{"formula": "V3AlBi", "sg": "R-3m", "xc": "r2SCAN+rVV10", "density ρ [g/cc]": 7.45, "ΔE vs. competing phases [meV per atom]": 284, "cohesive energy of the solid [eV per atom]": 4.15, "density of states at the Fermi level [per eV per atom]": 0.54}
{"formula": "orthorhombic AuSnO4B", "sg": "No. 63", "xc": "r2SCAN+rVV10", "net magnetic moment μ [μ_B/atom]": 0.00}
{"formula": "hexagonal MnTi6Ge", "sg": "No. 187", "xc": "r²SCAN", "average volume per atom [Å3/atom]": 16.2}
{"formula": "ZnIn2SnO6", "sg": "R3", "xc": "r2SCAN+rVV10", "density ρ [g/cc]": 7.09, "ΔE vs. competing phases [meV per atom]": 34, "cohesive energy of the solid [eV per atom]": 4.59}
{"formula": "Sc5S6", "sg": "P-31c", "xc": "r2SCAN+rVV10", "formation energy from the elements [eV per atom]": -2.18}
{"formula": "tetragonal NbAs", "sg": "No. 109", "xc": "r²SCAN", "shear modulus [GPa]": 97, "tensile modulus [GPa]": 245}
{"formula": "Fe2WO6", "sg": "Pbcn", "xc": "r2SCAN+U", "maximum local moment m_max [Bohr magnetons]": 3.80, "magnetization [T]": 0.00, "FM stabilisation energy against the most favourable competing order [meV per magnetic atom]": -223.3}
{"formula": "trigonal Pb2Sb", "sg": "No. 164", "case": "nonmagnetic calculation", "xc": "r2SCAN+rVV10", "K_0 [GPa]": 42}
{"formula": "NiIn3O6", "sg": "R3", "xc": "r2SCAN+U", "average volume per atom [Å3/atom]": 11.8}
{"formula": "NaCrSe2", "sg": "R-3m", "xc": "r²SCAN", "average volume per atom [Å3/atom]": 20.8, "lab value": "volume 20.34 Å³/atom (4 K, diffraction)"}
{"formula": "orthorhombic VHfAlO6", "sg": "No. 33", "xc": "r²SCAN", "average volume per atom [Å3/atom]": 9.8}
{"formula": "trigonal Zr2LiN3(0001) surface", "sg": "No. 164", "case": "a different cut", "xc": "r²SCAN", "remark": "may be polar", "surface energy γ [J m⁻²]": 1.94}
{"formula": "hexagonal MoNbLiB6", "sg": "No. 194", "xc": "r²SCAN", "average volume per atom [Å3/atom]": 8.6}
{"formula": "VCr2P3", "sg": "P63/mcm", "case": "(11-20) surface", "xc": "r²SCAN", "surface energy γ [J m⁻²]": 1.56}
{"formula": "monoclinic CaB2O4", "sg": "No. 14", "xc": "r2SCAN, harmonic", "lowest zone-center optical phonon frequency from r2SCAN (imaginary modes shown as negative) [1/cm]": 82, "maximum Γ-point phonon frequency ω_max (r²SCAN, no non-analytic term correction) [1/cm]": 1157, "lowest wavenumber of the cell-doubling phonons calculated with r2SCAN (negative if imaginary) [1/cm]": 79, "r²SCAN minimum phonon frequency (negative if imaginary, otherwise set to 0) [1/cm]": 0, "highest phonon frequency calculated with r2SCAN [1/cm]": 1184, "avg. phonon freq. (DFT, r2SCAN) [1/cm]": 592}
{"formula": "trigonal In5Gd3O12", "sg": "No. 157", "xc": "r²SCAN", "remark": "the magnetic order is undecided", "maximum local moment m_max [Bohr magnetons]": 6.87, "magnetization [T]": 0.29, "FM stabilisation energy against the most favourable competing order [meV per magnetic atom]": -3}
{"formula": "tetragonal Cr9Hf", "sg": "No. 123", "xc": "r2SCAN+rVV10", "maximum local moment m_max [Bohr magnetons]": 2.56, "magnetization [T]": 0.16, "abs(P(E_F)) [%]": 51}
{"formula": "Zr2Fe", "sg": "I4/mcm", "case": "no spin", "xc": "r²SCAN", "formation energy from the elements [eV per atom]": 0.05}
{"formula": "cubic HfCaO", "sg": "No. 216", "xc": "r²SCAN", "density ρ [g/cc]": 7.51, "ΔE vs. competing phases [meV per atom]": 544, "cohesive energy of the solid [eV per atom]": 5.36, "density of states at the Fermi level [per eV per atom]": 0.36}
{"formula": "Ca2MgZnAs2Cl2", "sg": "P21/m", "xc": "HSE06", "theoretical bandgap [eV]": 1.97}
{"formula": "hexagonal Ir2Ni2S5", "sg": "No. 194", "xc": "r2SCAN+rVV10", "theoretical bandgap [eV]": 0.00}
{"formula": "orthorhombic VO2", "sg": "No. 51", "xc": "HSE06", "formation energy from the elements [eV per atom]": -2.57, "lab value": "VO2 (distorted TiO2 type, P21/c): formation enthalpy -718 kJ/mol"}
{"formula": "Sc2ZrFe2Ru4Sb3", "sg": "I4/mmm", "xc": "PBEsol", "shear modulus [GPa]": 97, "tensile modulus [GPa]": 250}
{"formula": "tetragonal HgCuPd2", "sg": "No. 123", "xc": "r²SCAN", "density ρ [g/cc]": 12.93, "ΔE vs. competing phases [meV per atom]": -2, "cohesive energy of the solid [eV per atom]": 3.32, "density of states at the Fermi level [per eV per atom]": 0.23}